Q: What does r2SCAN-L give for tetragonal PtRb2F4Cl2 in I4/mmm?
A: The mean electron effective mass is 0.74 electron masses.

Q: What does PBEsol give for monoclinic SnHgCu2Te3Se in Cm?
A: The volume is 28.1 Å³ per atom.

Q: What does LDA give for monoclinic Sr2CN2ClBr in Cm?
A: The theoretical band gap is 4.19 eV.

Q: What does HSE06 give for rhombohedral BiSr2I in R-3m?
A: The theoretical smallest direct gap is 1.573 eV and the hole mass (harmonic mean over directions) is 0.415 m_e.

Q: What does HSE06+D3(BJ) give for orthorhombic WTiV2S8 in Pmm2?
A: The volume is 16.7 Å³ per atom.

Q: What does HSE06 give for tetragonal AuPd2V in P4/mmm?
A: The volume is 15.0 Å³ per atom.

Task: estimate the r2SCAN result for Ba2ScBiO6 in R-3 (remark: doubtful).
Answer: hole mass (harmonic mean over directions) 1.190 m_e

Q: What does SevenNet-l3i5 (machine-learned potential) give for LiLuNiSn in F-43m (+2% biaxial strain in the (001) plane, other dimensions held)?
A: The energy relative to the unstrained cell is 8.215 meV/atom and the mean in-plane stress, positive in tension is 3.725 GPa.

Measurements on InNaS2 (rhombohedral layered, R-3m) find a highest zone-centre phonon of 293 cm⁻¹ (film, 300 K, Raman).
Task: estimate the PBEsol result for trigonal InNaS2 in P-3m1 (remark: without LO-TO splitting).
Answer: highest zone-center phonon frequency 284 cm⁻¹

Q: What does SCAN+rVV10 give for trigonal Al6PAs2Sb3 in P3m1 ((0001) in-plane biaxial strain of -0.75%)?
A: The theoretical smallest direct gap is 0.702 eV.

Q: What does evGW0@r2SCAN give for Cd3Sn3Se5Te in P3m1?
A: The theoretical smallest direct gap is 1.532 eV.

Q: What does r2SCAN give for tetragonal AgCo3Ru2 in P4/mmm?
A: The lowest optical phonon at the zone centre (negative if imaginary) is 82.53 cm⁻¹.

Task: estimate the r2SCAN result for cubic AgNi3N in Pm-3m.
Answer: density of states within about 0.2 eV of the Fermi level 0.705 states/eV per atom, spin polarisation near the Fermi level -51.22 % and largest spin moment on one atom 0.364 μB

Q: What does PET-OMat-S (machine-learned potential) give for 1T-PdSe2 in P-3m1 (+1.5% shear strain between [0001] and [1-100])?
A: The energy relative to the unstrained cell is 0.048 meV/atom and the shear stress is 0.120 GPa.

Task: estimate the HSE06 result for tetragonal SnPbIn2Rb2 in P4mm (strained +5.4% in shear between [001] and [110]).
Answer: lowest optical phonon at the zone centre (negative if imaginary) 30.35 cm⁻¹

Q: What does PBEsol give for trigonal ordered Mg0.5Cd0.5Be2Te3 in P3?
A: The longitudinal speed of sound in a polycrystal is 4.063 km/s, the transverse speed of sound in a polycrystal is 2.215 km/s and the elastic Debye temperature is 249.6 K.

Task: estimate the r2SCAN result for tetragonal PdPtHf4 in P4/mmm (+2.4% [001] uniaxial strain).
Answer: volume 19.4 Å³ per atom

Q: What does HSE06+D3(BJ) give for triclinic In2Si4O11 in P-1?
A: The formation energy is -2.36 eV per atom.

Task: estimate the HSEsol result for tetragonal VNb7 in I4/mmm.
Answer: density of states within about 0.2 eV of the Fermi level 1.206 states/eV per atom

Task: estimate the HSE06@PBE result for hexagonal BaLiP in P-6m2.
Answer: theoretical band gap 1.37 eV

Q: What does rev-vdW-DF2 give for monoclinic ordered In0.5Ga1.5AsN in Pm?
A: The density of states within about 0.4 eV of the Fermi level is 0.104 states/eV per atom.

Task: estimate the r2SCAN+rVV10 result for trigonal RuSeF in P3m1.
Answer: lowest optical phonon at the zone centre (negative if imaginary) 185.6 cm⁻¹

Q: What does SG4 give for rhombohedral ordered In0.5Al0.5As0.75Sb0.25 in R3m (+1% [1-100] uniaxial strain)?
A: The lowest optical phonon at the zone centre (negative if imaginary) is 25.01 cm⁻¹.

Task: estimate the r2SCAN result for orthorhombic ordered WIn0.5Ga0.5O4 in Imm2.
Answer: formation energy -2.00 eV per atom